{"compound": "ordered Mg₀.₃₇₅Zn₀.₆₂₅O", "space_group": "P3m1", "system": "P3m1-type order, 25% pairs of dissimilar atoms", "method": "DFT-PBEsol", "density [g/cm³]": 4.632, "mean distance to the nearest neighbour [Å]": 1.971, "lattice constant a [Å]": 3.254, "lattice constant c [Å]": 20.63}
{"compound": "GaN", "space_group": "P6₃/mmc", "method": "DFT-PBE", "density [g/cm³]": 6.952, "mean distance to the nearest neighbour [Å]": 2.155, "lattice constant a [Å]": 3.009, "lattice constant c [Å]": 5.101, "shortest distance from Ga to another atom [Å]": 2.155, "experiment": "GaN (hexagonal, P63mc): density = 6.1 g/cm³ (293 K)"}
{"compound": "SnGeSc₂Te₅", "space_group": "R3m", "method": "rev-vdW-DF2", "density [g/cm³]": 5.653, "mean distance to the nearest neighbour [Å]": 2.883, "lattice constant a [Å]": 4.129, "lattice constant c [Å]": 54.85, "mean distance from the Sc site to its 6 nearest neighbours [Å]": 2.938}
{"compound": "Ti₂HfC₃", "space_group": "P-3m1", "method": "DFT-PBE", "density [g/cm³]": 7.810, "mean distance to the nearest neighbour [Å]": 2.211, "lattice constant a [Å]": 3.150, "lattice constant c [Å]": 7.675, "mean distance from the Ti site to its 6 nearest neighbours [Å]": 2.198}
{"compound": "SbBN₂", "space_group": "Amm2", "method": "rev-vdW-DF2", "density [g/cm³]": 5.243, "mean distance to the nearest neighbour [Å]": 1.607, "lattice constant a [Å]": 16.75, "lattice constant b [Å]": 5.260, "lattice constant c [Å]": 4.619, "mean distance from the Sb site to its 3 nearest neighbours [Å]": 2.263}
{"compound": "InS", "space_group": "C2/m", "method": "PBE+D3(BJ)", "density [g/cm³]": 5.303, "mean distance to the nearest neighbour [Å]": 2.553, "lattice constant a [Å]": 11.69, "lattice constant b [Å]": 3.974, "lattice constant c [Å]": 4.243, "β of the conventional cell [°]": 111.0, "experiment": "InS (Pnnm): density = 5.18 g/cm³"}
{"compound": "Ti₂SnPb₃O₉", "space_group": "P4/mmm", "method": "DFT-PBE", "density [g/cm³]": 8.327, "mean distance to the nearest neighbour [Å]": 2.150, "lattice constant a [Å]": 4.032, "lattice constant c [Å]": 12.02, "mean distance from the Sn site to its 6 nearest neighbours [Å]": 2.046}
{"compound": "Ru₂AsO", "space_group": "Pmm2", "method": "DFT (LDA)", "density [g/cm³]": 9.733, "mean distance to the nearest neighbour [Å]": 2.283, "lattice constant a [Å]": 2.815, "lattice constant b [Å]": 3.105, "lattice constant c [Å]": 5.720, "mean distance from the O site to its 6 nearest neighbours [Å]": 2.259}
{"compound": "ordered VSi₀.₇₅Ge₀.₂₅", "space_group": "Pmmm", "method": "DFT-PBE", "density [g/cm³]": 5.590, "mean distance to the nearest neighbour [Å]": 2.485, "lattice constant a [Å]": 3.299, "lattice constant b [Å]": 4.334, "lattice constant c [Å]": 7.492, "mean distance from the V site to its 12 nearest neighbours [Å]": 2.695}
{"compound": "akimotoite (MgSiO₃)", "method": "DFT-PBE", "density [g/cm³]": 3.687, "mean distance to the nearest neighbour [Å]": 1.829, "lattice constant a [Å]": 4.779, "lattice constant c [Å]": 13.71, "shortest distance from Mg to another atom [Å]": 2.011, "experiment": "density = 3.81 g/cm³ (ilmenite, from X-ray cell), a = 4.728, c = 13.559 Å (ilmenite type)"}
{"compound": "hcp Li", "method": "DFT-PBEsol", "density [g/cm³]": 0.565, "mean distance to the nearest neighbour [Å]": 3.065, "lattice constant a [Å]": 3.069, "mean distance from the Li site to its 12 nearest neighbours [Å]": 3.067, "experiment": "density = 0.544 g/cm³ (hcp, 78 K, X-ray diffraction), a = 3.111 Å (β (A3, hcp), below 78 K)"}
{"compound": "K3RbSeO4", "space_group": "R3m", "method": "DFT-PBE", "density [g/cm³]": 2.692, "mean distance to the nearest neighbour [Å]": 2.187, "lattice constant a [Å]": 7.760, "lattice constant c [Å]": 12.27, "mean distance from the O site to its first shell of neighbours [Å]": 1.904}
{"compound": "GaAg₄V₂Si", "space_group": "R-3m", "method": "DFT-PBE", "density [g/cm³]": 7.994, "mean distance to the nearest neighbour [Å]": 2.762, "lattice constant a [Å]": 4.526, "lattice constant c [Å]": 22.17, "mean distance from the V site to its 8 nearest neighbours [Å]": 2.772}
{"compound": "Mo₃ZrN₄", "space_group": "P-6m2", "system": "P3m1-type order, 6% pairs of dissimilar atoms", "method": "DFT (r2SCAN)", "density [g/cm³]": 8.590, "mean distance to the nearest neighbour [Å]": 2.191, "lattice constant a [Å]": 2.913, "lattice constant c [Å]": 22.90}
{"compound": "Sn2CTe6", "space_group": "C222", "method": "DFT-PBE", "density [g/cm³]": 4.178, "mean distance to the nearest neighbour [Å]": 2.496, "lattice constant a [Å]": 7.177, "lattice constant b [Å]": 14.41, "lattice constant c [Å]": 7.802, "mean distance from the Te site to its first shell of neighbours [Å]": 2.530}
{"compound": "CoAl", "space_group": "P213", "method": "DFT-PBEsol", "density [g/cm³]": 6.077, "mean distance to the nearest neighbour [Å]": 2.361, "lattice constant a [Å]": 4.545, "mean distance from the Al site to its 13 nearest neighbours [Å]": 2.610, "experiment": "CoAl (B2, Pm-3m): density = 6.14 g/cm³ (from lattice parameters)"}
{"compound": "CdSb", "space_group": "Pmmm", "method": "DFT-PBE", "density [g/cm³]": 7.106, "mean distance to the nearest neighbour [Å]": 3.097, "lattice constant a [Å]": 3.097, "lattice constant b [Å]": 3.160, "lattice constant c [Å]": 5.591, "shortest distance from Cd to another atom [Å]": 3.097, "experiment": "CdSb (Pbca): density = 6.92 g/cm³ (300 K)"}
{"compound": "Hf₆C₅", "space_group": "C2/m", "method": "DFT (LDA)", "density [g/cm³]": 13.03, "mean distance to the nearest neighbour [Å]": 2.217, "lattice constant a [Å]": 5.611, "lattice constant b [Å]": 9.704, "lattice constant c [Å]": 5.616, "β of the conventional cell [°]": 109.5}
{"compound": "AlTa₄Te₄Se₄", "space_group": "F-43m", "method": "DFT (r2SCAN)", "density [g/cm³]": 7.927, "mean distance to the nearest neighbour [Å]": 2.557, "lattice constant a [Å]": 10.97, "mean distance from the Al site to its 4 nearest neighbours [Å]": 2.579}
{"compound": "PtNbSi", "space_group": "F-43m", "method": "DFT-PBEsol", "density [g/cm³]": 9.990, "mean distance to the nearest neighbour [Å]": 2.574, "lattice constant a [Å]": 5.945, "mean distance from the Nb site to its 4 nearest neighbours [Å]": 2.574}
{"compound": "AuLi", "space_group": "P63/mmc", "method": "DFT-PBE", "density [g/cm³]": 8.916, "mean distance to the nearest neighbour [Å]": 2.688, "lattice constant a [Å]": 4.020, "lattice constant c [Å]": 5.426, "mean distance from the Li site to its 6 nearest neighbours [Å]": 2.688}
{"compound": "CuSiN2", "space_group": "P-6m2", "method": "PBE+D3(BJ)", "density [g/cm³]": 4.613, "mean distance to the nearest neighbour [Å]": 1.787, "lattice constant a [Å]": 3.095, "lattice constant c [Å]": 5.192, "mean distance from the Cu site to its 3 nearest neighbours [Å]": 1.787}
{"compound": "SnGe3", "space_group": "P-4m2", "method": "DFT-PBEsol", "density [g/cm³]": 5.446, "mean distance to the nearest neighbour [Å]": 2.525, "lattice constant a [Å]": 4.165, "lattice constant c [Å]": 5.915, "mean distance from the Sn site to its 4 nearest neighbours [Å]": 2.617}
{"compound": "YFe₂Si₂", "space_group": "I4/mmm", "method": "DFT-PBEsol", "density [g/cm³]": 5.885, "mean distance to the nearest neighbour [Å]": 2.404, "lattice constant a [Å]": 3.919, "lattice constant c [Å]": 9.434, "mean distance from the Y site to its 16 nearest neighbours [Å]": 3.057, "experiment": "a = 3.923, c = 9.951 Å (powder X-ray diffraction)"}
{"compound": "V₂CO", "space_group": "P-6m2", "method": "DFT-PBE", "density [g/cm³]": 5.989, "mean distance to the nearest neighbour [Å]": 2.083, "lattice constant a [Å]": 2.764, "lattice constant c [Å]": 5.442, "mean distance from the V site to its 6 nearest neighbours [Å]": 2.098}
{"compound": "GaAl7N8", "space_group": "P4/mmm", "method": "DFT-PBEsol", "density [g/cm³]": 4.565, "mean distance to the nearest neighbour [Å]": 2.018, "lattice constant a [Å]": 2.877, "lattice constant c [Å]": 16.29, "mean distance from the Ga site to its 6 nearest neighbours [Å]": 2.058}
{"compound": "Cd5MgTe6", "space_group": "C2/m", "method": "DFT (r2SCAN)", "density [g/cm³]": 6.624, "mean distance to the nearest neighbour [Å]": 2.930, "lattice constant a [Å]": 22.52, "lattice constant b [Å]": 4.285, "lattice constant c [Å]": 7.439, "β of the conventional cell [°]": 109.2}
{"compound": "Ga₂Sn₂S₅", "space_group": "P-3m1", "method": "rev-vdW-DF2", "density [g/cm³]": 4.692, "mean distance to the nearest neighbour [Å]": 2.617, "lattice constant a [Å]": 3.731, "lattice constant c [Å]": 15.77, "mean distance from the Sn site to its 6 nearest neighbours [Å]": 2.823, "experiment": "Ga2Sn2S5 (orthorhombic, Pna21): density = 4.3 g/cm³ (experimental)"}
{"compound": "BiAgGe₂P₄", "space_group": "I-4", "method": "DFT-PBE", "density [g/cm³]": 5.043, "mean distance to the nearest neighbour [Å]": 2.445, "lattice constant a [Å]": 5.999, "lattice constant c [Å]": 10.72, "mean distance from the Ag site to its 4 nearest neighbours [Å]": 2.536}
{"compound": "α-PbO", "space_group": "P4/nmm", "method": "r2SCAN+rVV10", "density [g/cm³]": 9.325, "mean distance to the nearest neighbour [Å]": 2.322, "lattice constant a [Å]": 3.991, "lattice constant c [Å]": 4.990, "mean distance from the Pb site to its 4 nearest neighbours [Å]": 2.322, "experiment": "density = 9.334 g/cm³ (litharge, tetragonal, X-ray), a = 3.974, c = 5.022 Å (295 K, diffraction)"}
{"compound": "Ni₄PtCu₂Fe", "space_group": "P4mm", "method": "DFT-PBE", "density [g/cm³]": 10.65, "mean distance to the nearest neighbour [Å]": 2.513, "lattice constant a [Å]": 3.624, "lattice constant c [Å]": 7.276, "mean distance from the Cu site to its 12 nearest neighbours [Å]": 2.591}
{"compound": "witherite (BaCO₃)", "space_group": "Pnma", "method": "DFT-PBEsol", "density [g/cm³]": 4.405, "mean distance to the nearest neighbour [Å]": 1.580, "lattice constant a [Å]": 6.334, "lattice constant b [Å]": 5.292, "lattice constant c [Å]": 8.878, "mean distance from the Ba site to its 12 nearest neighbours [Å]": 2.887, "experiment": "density = 4.3 g/cm³ (witherite), a = 6.434, b = 5.316, c = 8.906 Å (diffraction, on the paper's own axes)"}